First-principles data

## hexagonal WCrSe4 (P-6m2, No. 187)
DFT (LDA) results
direction-averaged hole mass m_h (harmonic mean): 1.398 mₑ

## trigonal Ru2NiAl3 (P-3m1, No. 164)
DFT (PBE) results
calculated band gap: 0.00 eV

## B2 CoGa (Pm-3m, No. 221), ε_[111] = -0.8%, uniaxial
DFT (PBEsol) results
volume: 11.6 Å^3/atom
lab value: unstrained CoGa (Pm-3m): volume = 11.92 Å³/atom (diffraction)

## MgZnTe2 (P3m1)
DFT (PBEsol) results
volume: 30.6 Å^3/atom

## AgCrS2 (P-3m1)
DFT (PBEsol) results
volume: 16.4 Å^3/atom
lab value: AgCrS2 (R3m): volume = 17.93 Å³/atom (4 K, diffraction)

## trigonal CrFeAs2 (P-3m1, No. 164)
DFT (r2SCAN) results
calculated band gap: 0.00 eV

## orthorhombic Ta2O5 (tantala) (Cmmm, No. 65), uniaxially strained by +2% along [010], zero transverse strain
DFT (PBE) results
remark: without LO-TO splitting
highest Γ-point phonon frequency: 784 cm⁻¹

## trigonal CuAlTe2 (copper aluminum telluride) (P3m1, No. 156), (0001) biaxial strain, ε = -1%
PBE0 results
calculated E_g (direct): 0.773 eV
lab value: unstrained CuAlTe2 (I-42d): band gap = 2.06 eV

## trigonal Ti3Ir3Ge2Si (P3, No. 143), using the Ti3Co3Ge2Si cell parameters
DFT (PBEsol) results
calculated band gap: 0.00 eV

## orthorhombic MgInAlO4 (Imma, No. 74), -2.25% equibiaxial strain in (001), other strain components zero
DFT (r2SCAN) results
average nearest-neighbor distance ⟨d_NN⟩: 1.951 Å
shortest center-to-vertex distance in the Al coordination polyhedron: 1.900 Å
distance from aluminum to the furthest atom in its first coordination sphere: 1.955 Å

## Mn2Cd2N (Cmmm)
SCAN results
average DOS within approximately ±0.4 eV of the Fermi level: 0.506 states/eV per atom
maximum spin magnetic moment on a single atom: 3.693 Bohr magnetons

## orthorhombic ordered Ba0.5Sr0.5ZrO3 (Amm2, No. 38)
rigid-ion Morse (force field) results
remark: doubtful; without LO-TO splitting
highest Γ-point phonon frequency: 872 cm⁻¹